Pb2SeTe in No. 26, biaxially strained by -1.5% in the (100) plane / LDA / computed VBM–CBM gap: 0.00 eV; vs experimental value: unstrained PbSe0.5Te0.5 (alloy, Fm-3m): band gap = 0.3 eV (300 K, optical gap)
AlPO4 tridymite in No. 186 / HSE06@PBE / computed min. direct gap: 7.098 eV
wurtzite AlN in P63mc, -2.4% biaxial strain in the (0001) plane / LDA / softest optical mode frequency at q = 0 (negative if unstable): 227.0 1/cm
NaTe2O6 in No. 227 / r2SCAN / average volume per atom: 15.4 Å^3/atom
ScAlGa2N4 in No. 6 / PBE / static dielectric constant ε0: 11.3
clinocervantite (SbO2), ε_[001] = -0.8%, uniaxial / PBEsol+D3(BJ) (remark: doubtful) / directionally averaged hole effective mass (harmonic mean): 1.023 mₑ
Na2MnZnF6 in No. 123 / PBE+U / max. atomic spin moment ms: 4.650 μB
Ni2Ag3Cu2Ga in No. 47, at a pressure of 6 GPa / PBEsol / average volume per atom: 13.0 Å^3/atom
BaCa2Ti3O9 in No. 65, biaxially strained by +1.5% in the (100) plane / PBEsol / average volume per atom: 12.0 Å^3/atom
Al3P2As in No. 119 / PBE (remark: without LO-TO splitting) / highest-frequency Γ mode without LO–TO splitting: 430 1/cm
BaFeO3 in No. 194 / WC / electronic density of states near the Fermi level (within about 0.2 eV): 0.297 states/eV per atom / spin polarisation near the Fermi level: -100 % / max. atomic spin moment ms: 1.680 μB
Ag2HgGe in No. 216, constrained to the Ag2HgSn lattice / revPBE / electronic density of states near the Fermi level (within about 0.2 eV): 0.464 states/eV per atom / mean Fermi speed: 8.488 10⁵ m/s
NbMo3Se8 in No. 25, ε_[001] = -3%, uniaxial / r²SCAN+D3(BJ) / electronic density of states near the Fermi level (within about 0.4 eV): 0.262 states/eV per atom / strain-induced change in total energy: 9.925 meV/atom / uniaxial stress σ (positive in tension): -5.121 GPa
L21 TbAu2In / r²SCAN+rVV10 / magnetic moment per atom: 1.53 μB per atom
HgGeSe2 in No. 31, biaxially strained by -1.2% in the (001) plane / SCAN (remark: doubtful: it relaxed to a cell whose proportions differ from the given one's by over 8%) / strain-induced change in total energy: 1.842 meV/atom / average in-plane normal stress (+ tensile, − compressive): -0.922 GPa
Pb2Ti2Te5 in P-3m1 / rVV10 / ΔEf: -0.44 eV/atom
zinc-blende GeC in F-43m, +1% biaxial strain in the (001) plane / GW (G₀W₀@PBE) / computed min. direct gap: 4.184 eV
W3MoO12 in No. 107 / LDA (remark: without LO-TO splitting) / highest-frequency Γ mode without LO–TO splitting: 1058 1/cm
rock-salt CaS / PBE / static dielectric constant ε0: 12.2; vs experimental value: static permittivity = 9.3
Ag3Cu2Cl5 in No. 12, biaxially strained by -1% in the (010) plane / SevenNet-l3i5 (machine-learned potential) / average volume per atom: 23.9 Å^3/atom
cubic SrZrO3, pressure 5 GPa, Pm-3m symmetry before optimization / PBE / computed min. direct gap: 3.666 eV
BaPbZr2O6 in No. 123, ε_[110] = +1.5%, uniaxial / PBEsol / average volume per atom: 14.6 Å^3/atom
zinc-blende CdSe, biaxially strained by -1.5% in the (111) plane / PET-OMat-S (machine-learned potential) / average volume per atom: 29.4 Å^3/atom; vs experimental value: unstrained CdSe (P63mc): volume = 28.05 Å³/atom (diffraction)
Mg2SnSiO6 in No. 8 / PBE / ΔEf: -2.24 eV/atom
CaSc2Si2 in No. 99 / PBE / average volume per atom: 29.9 Å^3/atom
HfZr3Se8 in P-3m1, +0.5% biaxial strain in the (0001) plane / PBE+D3(BJ) / strain perpendicular to the (0001) plane: -0.195 %
LaCrO3 in Pm-3m, on the lattice of LaVO3 / MS2 / computed VBM–CBM gap: 1.20 eV; vs experimental value: unstrained LaCrO3 (orthorhombic, Pnma): optical gap = 3.4 eV (optical measurement)
Co2Ni3Si10 in No. 166, biaxially strained by +1.6% in the (0001) plane / PBEsol / electronic density of states near the Fermi level (within about 0.4 eV): 0.238 states/eV per atom / strain-induced change in total energy: 6.564 meV/atom / average in-plane normal stress (+ tensile, − compressive): 5.056 GPa
Ta2N in No. 164 / PBE / average volume per atom: 13.6 Å^3/atom
Nb2O5 in No. 55 / PET-OMAD-S (machine-learned potential) / average volume per atom: 17.5 Å^3/atom; vs experimental value: Nb2O5 (C2/c): volume = 11.91 Å³/atom (diffraction)
BaPbHfZrO6 in No. 47, ε_[010] = -1%, uniaxial / r2SCAN / computed min. direct gap: 4.110 eV
Al6P2As3Sb in No. 8, ε_[001] = +0.8%, uniaxial / HSE06 / computed min. direct gap: 2.087 eV